(001)-oriented orthorhombic PtSi surface in Pnma, orthorhombic, film thickness 8.9 Å by r2SCAN => mean distance to the nearest neighbour 2.397 Å, distance between the film's outermost nuclei 7.983 Å, shortest distance between two atoms 2.363 Å
Mn<sub>2</sub>IrPtSn<sub>2</sub> in P-4m2, tetragonal by WC => density of states within about 0.4 eV of the Fermi level 0.757 states/eV per atom, spin polarisation near the Fermi level -25.30 %, largest spin moment on one atom 3.664 μB [lab value: MnPt0.5Ir0.5Sn (alloy, cubic half-Heusler, F-43m): ordered moment = 3.17 μB (for Mn, 2 K, powder neutron diffraction)]
Sr3YZn4 in P4/mmm by vdW-DF-C09 => density of states within about 0.2 eV of the Fermi level 0.679 states/eV per atom
MoTe<sub>2</sub> in P-6m2, hexagonal, neutral molybdenum vacancy (site 2 of 3), 48 atoms/cell by HSE06 (remark: doubtful: the k-points may have missed a band edge, or a crossing of bands) => calculated gap between filled and empty levels 0.055 eV
AlGa<sub>4</sub>N<sub>3</sub>As<sub>2</sub> in P1, triclinic by PBEsol => Vickers hardness (empirical estimate) 10.19 GPa, longitudinal speed of sound in a polycrystal 6.183 km/s, transverse speed of sound in a polycrystal 3.493 km/s, elastic Debye temperature 469.6 K
Pd<sub>5</sub>SnTe<sub>2</sub>, nanosheet by r2SCAN+D3(BJ) => work function 4.4 eV
Ti<sub>5</sub>AuIn<sub>4</sub> in P4/mmm, tetragonal, neutral indium vacancy (site 1 of 2), 40 atoms/cell by optPBE-vdW => density of states within about 0.4 eV of the Fermi level 1.036 states/eV per atom
(11-20)-oriented SrCu surface in R-3m, rhombohedral, film thickness 4.3 Å by r2SCAN+SOC (remark: doubtful) => density of states within about 0.2 eV of the Fermi level 0.474 states/eV per atom
GdMnSi in P4/nmm, Sb substituting for Si, 1 in 8 by PBEsol => density of states within about 0.4 eV of the Fermi level 0.831 states/eV per atom, spin polarisation near the Fermi level -25.68 %, net spin moment of the cell 74.05 μB, largest spin moment on one atom 7.127 μB
hexagonal GaTe in P6<sub>3</sub>/mmc, hexagonal by HSE06 => calculated widest gap near the Fermi level 0.891 eV, calculated gap between filled and empty levels 0.891 eV [lab value: GaTe (P63/mmc): smallest direct gap = 1.45 eV (film, optical transmission)]
ordered Ta<sub>1.5</sub>Nb<sub>0.5</sub>CN in P3m1, trigonal, neutral carbon antisite on the nitrogen site (next to 4 Ta), 32 atoms/cell by r2SCAN => mean outward shift of the defect site's first shell of neighbours 0.021 Å, largest shift of a host atom 0.059 Å
L12 Fe3Pt in Pm-3m, Ir substituting for Fe, 1 in 24 by r2SCAN => density of states within about 0.4 eV of the Fermi level 0.826 states/eV per atom, spin polarisation near the Fermi level -65.36 %, net spin moment of the cell 70.97 μB, largest spin moment on one atom 3.022 μB